Ca2RuZnO6 (I4/m) | HSE06 hybrid DFT (remark: doubtful) | theoretical band gap: 0.82 eV
Pd2AgZn (P-1) | HSE06 hybrid DFT | theoretical band gap: 0.00 eV
AgAlS2 (P63/mmc) | WC | theoretical band gap: 1.62 eV [expt.: AgAlS2 (I-42d): band gap 3.13 eV (single crystal, room-temperature gap)]
CaGa2S4 (Cccm) | HSE06 hybrid DFT | theoretical band gap: 3.82 eV [expt.: CaGa2S4 (orthorhombic, Fddd): band gap 4.2 eV]
Ag2TeI4 (I4/m), +1.6% biaxial strain in the (100) plane, other dimensions held | DFT-LDA | theoretical band gap: 1.39 eV
BeZn2STeSe (C2) | DD-PBE0 | theoretical band gap: 2.63 eV
Li2GaF5 (P4/mmm) | r²SCAN+SOC | theoretical band gap: 6.04 eV
CsFeF6 (R-3m) | GGA-PBEsol (remark: doubtful: two programs disagree under PBEsol) | theoretical band gap: 1.75 eV
Li5Ag (P-62m) | HSE06 hybrid DFT | theoretical band gap: 0.00 eV
Cs2AgInCl6 double perovskite (Fm-3m) | HSE06 hybrid DFT | theoretical band gap: 2.58 eV
InBSb2 (P-4m2), +1% uniaxial strain along [100] | AM05 | theoretical band gap: 0.00 eV
NiAuIn (Imma) | r2SCAN meta-GGA | theoretical band gap: 0.00 eV
ScAl4Sb5 (I-4) | evGW0@r²SCAN | theoretical band gap: 1.94 eV
ScGaAlN3 (P3m1), +1% uniaxial strain along [1-100], other dimensions held | HSE06 hybrid DFT | theoretical band gap: 2.50 eV
Ca2Y2AgAuSe2Te4 (Amm2), on the lattice of Sr2Y2AgAuSe2Te4 | vdW-DF3-opt1 | theoretical band gap: 0.83 eV
Hf2OSe (P6_3/mmc) | HSE12s+SOC | theoretical band gap: 0.00 eV
Ca2SiGe3O10 (P-1) | HSE06 hybrid DFT | theoretical band gap: 4.90 eV
Pd3Al (Immm) | HSE06 hybrid DFT | theoretical band gap: 0.00 eV
B2Al4P5As (P3m1) | vdW-DF-cx | theoretical band gap: 0.61 eV
RbAsCl3F (P1), -1.5% biaxial strain in the (001) plane | TASK | theoretical band gap: 4.64 eV
BaAu2Ga (R-3m), on the lattice of BaCu2Ga | GGA-PBEsol | theoretical band gap: 0.00 eV
ordered In0.25Al0.75Sb0.25As0.75 (P3m1) | HSE06 hybrid DFT | theoretical band gap: 1.21 eV
CaZn2P2 (P-3m1), +4.5% uniaxial strain along [11-20] | DD-PBE0 | theoretical band gap: 0.87 eV
Au2SnSSe2 (Cmc2_1) | r²SCAN0 | theoretical band gap: 2.81 eV